compound, symmetry, case, functional, average volume per atom [A^3/atom], expt.
Zr3Ga4, Immm, +1% equibiaxial strain in (001), DFT-PBEsol, 18.6, -
Pd6AuPt, P4/mmm, -, hybrid DFT (HSE06), 15.2, -
CaBi2O6, P-31m, +0.5% biaxial strain in the (10-10) plane, PET-MAD-S 1.6+D3(BJ) (machine-learned potential), 14.7, -
YInI, P-3m1, -, r2SCAN+D3(BJ), 32.8, -
Ir8Li3ZnGe4, I4/mmm, -, PET-OMAD-S (machine-learned potential), 13.1, -
Pb7SiC4, P3m1, at 8 GPa, r2SCAN+rVV10, 21.0, -
ordered Ti0.75Hf0.25C, Cmmm, -2% equibiaxial strain in (001), PET-OMat-S (machine-learned potential), 10.5, -
NiZn2O4, Imma, -, DFT (r2SCAN), 10.2, -
ordered GeTe0.75Se0.25, Pm-3m, -, r2SCAN+SOC, 25.6, -
Ir4AgCu, Amm2, under uniaxial strain of +1.2% in the [010] direction, hybrid DFT (HSE06), 14.3, -
hexagonal WN, P-6m2, under uniaxial strain of +3% in the [0001] direction, DFT-PBEsol, 10.2, unstrained WN (P-6m2): volume 10.23 Å³/atom (diffraction)
CrSi2-type TaGe2, -, -, PET-MAD-S 1.6 (machine-learned potential), 15.9, volume 15.79 Å³/atom (diffraction)
Cl, Cmce, -, DFT (LDA), 20.5, "volume 27.53 Å³/atom (22 K, diffraction)"
Ti3Mo4, I4/mmm, -, EAM (force field), 16.3, -
CaIrO3, P6322, -, r2SCAN+SOC, 13.6, "CaIrO3 (Cmcm): volume 11.31 Å³/atom (293 K, diffraction)"
CsCuBr2, P4/nmm, -, DFT (r2SCAN), 31.8, -